Calculated properties

Compound; Space group; System; observed; Theory; Remark; Result
Au2BrI; P-421m; -; -; HSE06+D3(BJ); doubtful: it relaxed to a cell whose proportions differ from the given one's by over 8%; calculated VBM–CBM gap 2.7 eV
Cu3AuAg8; C2/m; -; -; PBEsol; -; mean atomic volume 15 Å^3/atom
ZnCdS2; I-42d; -; -; PBEsol; -; mean atomic volume 22 Å^3/atom
hcp Ti; -; +2% uniaxial strain along [0001]; unstrained Ti (P63/mmc): plasma energy = 2.52 eV (Drude fit by eye to infrared optical constants); AM05; -; "density of states within about 0.2 eV of the Fermi energy 1.129 states/eV per atom; average Fermi velocity 2.689 10⁵ m/s; direction-averaged Drude plasma frequency 3.791 eV; in-plane Drude plasma frequency 3.690 eV; bare c-axis plasma frequency ωp,c 3.985 eV; direction-averaged resistivity scaling figure of merit (ρ0λ) 11.86 10⁻¹⁶ Ω m²"
MgCd2Hg2S5; R3m; -; -; AM05; -; direction-averaged hole mass mh (harmonic mean) 0.207 m₀
Ga3AlP2Sb2; P3m1; -; -; PBEsol; -; mean atomic volume 24 Å^3/atom
Sc3Pd2Cu; P4/mmm; -; -; PBEsol; -; ΔHf -0.7 eV atom⁻¹
SrGaAlS4; P4/nbm; -; -; PBEsol; -; ΔHf -1.3 eV atom⁻¹
Rb3Cl2Br; P-3m1; -; -; WC; doubtful: it includes the strain energy of another functional's geometry; ΔHf -2.1 eV atom⁻¹
La2AgCu; Amm2; -; -; HSE06; -; "density of states within about 0.2 eV of the Fermi energy 0.701 states/eV per atom; average Fermi velocity 2.793 10⁵ m/s"
HfPtPdCu; I-4m2; -; -; r2SCAN+SOC; -; "density of states within about 0.2 eV of the Fermi energy 0.348 states/eV per atom; average Fermi velocity 5.728 10⁵ m/s"
Sc2SnS4; R-3m; -; -; rVV10; -; mean atomic volume 25 Å^3/atom
WPtCuZn; F-43m; -; -; PET-OMAD-S (machine-learned potential); without LO-TO splitting; top zone-centre optical mode 180 cm⁻¹
Ca2AuAg; P4/mmm; -; -; HSE06; -; mean atomic volume 25 Å^3/atom
LiLa2AuO2Te2; P-4m2; +0.75% biaxial strain in the (001) plane; -; MS-B86bl; -; mean atomic volume 22 Å^3/atom
ZrSSe; P63mc; -; -; rVV10; without LO-TO splitting; top zone-centre optical mode 308 cm⁻¹
CrCu2ScN; P4/mmm; -; -; PBEsol; doubtful: a reported test of magnetic order or of stability may not show what is said of it; net magnetic moment μ 0.2 μB per atom
Ge2STe; R3m; -; -; HSE06; -; calculated min. direct gap 1.005 eV
NiPdSi4; P4/mmm; -; -; PBEsol; -; "density of states within about 0.4 eV of the Fermi energy 0.307 states/eV per atom; Voigt–Reuss–Hill shear modulus 33.02 GPa; modulus of elasticity (Hill average) 92.12 GPa; highest Gamma-point phonon wavenumber of the calculated cell 397.6 cm⁻¹; Poisson's ratio (Hill) 0.395; longitudinal sound speed in the polycrystalline material 5.986 km s⁻¹"
MgAg2SiSe2S2; Pc; -; -; PBEsol; -; "density ρ 4.500 g/cm³; mean distance to the closest neighbouring atom 2.305 Å; a 6.647 Å; cell length b 7.008 Å; cell length c 10.19 Å; β (conventional cell) 130.3 degrees"
Cs3RbCu2P2; Pm; -1.2% biaxial strain in the (100) plane; -; r2SCAN; doubtful; static dielectric constant 12
TiNb2Ru3; P4/mmm; -; -; r2SCAN; -; ΔHf -0.4 eV atom⁻¹
Pt4Pd3In; I4/mmm; -; -; r2SCAN+D3(BJ)-ATM+SOC; -; mean atomic volume 15 Å^3/atom
SrAu2Ga; R-3m; -; -; HISS; -; "polycrystalline shear wave velocity 1.624 km s⁻¹; Debye temperature (elastic) 187.3 K"
Ta2NiAl3; R-3m; -; -; PBEsol; without LO-TO splitting; top zone-centre optical mode 554 cm⁻¹
Ga3AlN3Sb; Amm2; -; -; PBEsol; without LO-TO splitting; top zone-centre optical mode 529 cm⁻¹
L12 Ni3Ge; Pm-3m; -; -; r2SCAN+SOC; -; density of states within about 0.2 eV of the Fermi energy 0.589 states/eV per atom
Pd3Te2; R32; -; -; revTPSS; -; density of states within about 0.2 eV of the Fermi energy 0.322 states/eV per atom
In4AsSb3; P-4m2; -; -; r2SCAN; -; ΔHf -0.3 eV atom⁻¹
WSi3C4; Amm2; -; -; PBEsol; -; softest optical mode frequency at q = 0 (negative if unstable) 110.4 cm⁻¹
LiCo2Ge; I4/mmm; -; -; OFR2; -; density of states within about 0.4 eV of the Fermi energy 0.746 states/eV per atom
Hf4S3Se3Te2; P3m1; -; -; r2SCAN+rVV10; -; mean atomic volume 26 Å^3/atom